Calculated properties

According to HSE06@PBE, elpasolite Cs<sub>2</sub>NaInCl<sub>6</sub> has a calculated band-gap energy of 4.56 eV. In the lab, it shows an optical gap of 4.9 eV (powder, UV-vis absorption).
At the PBE+U level, Mg<sub>3</sub>CrO<sub>4</sub>F (I4/mcm) shows a magnetic moment of 0.00 μ_B/atom.
At the optB88-vdW level, BN (P6<sub>3</sub>/mmc) (biaxially strained by +2.4% in the (0001) plane) shows an electron effective mass m* of 0.49 m_0.
According to PBEsol, Cu<sub>2</sub>ScAlO<sub>4</sub> (C2/m) has a V/N of 11.3 Å³/atom.
At the PET-OMat-S (machine-learned potential) level, ordered In<sub>0.5</sub>Al<sub>0.25</sub>Ga<sub>0.25</sub>Sb (Pm) shows an arithmetic mean of the Voigt and Reuss shear moduli of 22.09 GPa and an E<sub>Hill</sub> of 56.14 GPa.
According to LDA, MnCoNi<sub>2</sub> (Pmmm) (remark: not the ground state; doubtful) has a V/N of 10.1 Å³/atom.
According to PET-OMat-S (machine-learned potential), Al<sub>4</sub>Hf<sub>3</sub>C<sub>6</sub> (R-3m) (biaxially strained by +0.75% in the (0001) plane) has an E<sub>strained</sub> − E<sub>unstrained</sub> of 1.959 meV atom⁻¹ and a mean in-plane stress (negative in compression) of 3.434 GPa.
According to PBE, δ-MoN (P63mc) has a V/N of 10.1 Å³/atom. Experimentally, it has a volume of 10.01 Å³/atom (diffraction).
At the optB88-vdW level, an atomically thin sheet of ZrSnSe<sub>4</sub> (uniaxial strain of +0.5% in the sheet plane, transverse to the shortest primitive vector) shows a D(E) averaged from about 0.2 eV below to about 0.2 eV above E<sub>F</sub> of 0.230 states/eV per atom, an E<sub>strained</sub> − E<sub>unstrained</sub> of 0.058 meV atom⁻¹ and a uniaxial stress (tension positive) of 0.221 N/m.
According to PBEsol, Sr2TiZrO6 (P4/mmm) (at 4.5 GPa) (remark: doubtful) has a directionally averaged hole effective mass (harmonic mean) of 1.230 m_0.
At the PBE+D3(BJ)-ATM level, ordered Sc<sub>0.5</sub>In<sub>0.5</sub>N (P4/mmm) shows a C<sub>33</sub> of 301.5 GPa and a C<sub>44</sub> of 128.4 GPa.
At the PBE level, ZrVN<sub>2</sub> (P4/mmm) (lattice parameters set to ZrTiN<sub>2</sub> values) shows a K<sub>0</sub> of 212 GPa.
According to PET-MAD-S 1.6 (machine-learned potential), NaAgO (F-43m) (biaxially strained by -2% in the (001) plane) has a V/N of 14.2 Å³/atom. Experiment gives unstrained NaAgO (I-4m2) a volume of 17.37 Å³/atom (diffraction).
At the PBEsol level, CaHf<sub>2</sub>W<sub>2</sub>S<sub>6</sub> (P4/mmm) shows a lattice parameter along the a axis of 4.789 angstrom, a lattice constant c of 9.104 angstrom, a ρ of 7.611 g/cm^3, a mean nearest-neighbor separation of 2.500 angstrom, a shortest Ca nearest-neighbour distance of 3.211 angstrom and a longest Ca–neighbour distance in the first coordination sphere of 3.386 angstrom.
According to PBE, an atomically thin sheet of ScAsSe<sub>2</sub>Te has an average two-dimensional elastic modulus E<sub>2D</sub> of 67.04 N/m.
According to r2SCAN, ordered Hf<sub>0.6</sub>Zr<sub>0.4</sub>N (R-3m) (under 4 GPa pressure) has a V/N of 11.6 Å³/atom.
At the PBE level, LiIrF6 (R-3) (remark: doubtful: it includes the strain energy of another functional's geometry) shows a formation enthalpy of -1.90 eV/atom.
According to PBE, Nb2V2Ni2C (I-4m2) has a V/N of 13.0 Å³/atom.
At the PET-OMAD-S (machine-learned potential) level, MgAl<sub>4</sub>HfN<sub>6</sub> (Cm) (remark: without LO-TO splitting) shows a highest phonon wavenumber at q = 0 (without LO–TO splitting) of 746 1/cm.
At the RPBE level, MnVP<sub>2</sub> (Pmn2<sub>1</sub>) (ε_[100] = -1%, uniaxial) shows a calculated band-gap energy of 0.00 eV.
At the PBEsol level, Li4CuAsF3 (P6/mmm) shows a D(E) averaged from about 0.2 eV below to about 0.2 eV above E<sub>F</sub> of 0.442 states/eV per atom.
According to PBEsol, HfNbAlC (P-6m2) has a D(E) averaged from about 0.4 eV below to about 0.4 eV above E<sub>F</sub> of 0.367 states/eV per atom.
At the PBEsol level, Li<sub>2</sub>ZrMoO<sub>6</sub> (R3) (remark: doubtful) shows an electron effective mass m* of 1.38 m_0.
At the BLYP level, NbN (P6<sub>3</sub>mc) (under 9 GPa pressure) shows a D(E) averaged from about 0.2 eV below to about 0.2 eV above E<sub>F</sub> of 0.304 states/eV per atom and an avg. Fermi velocity v<sub>F</sub> of 3.165 10⁵ m/s.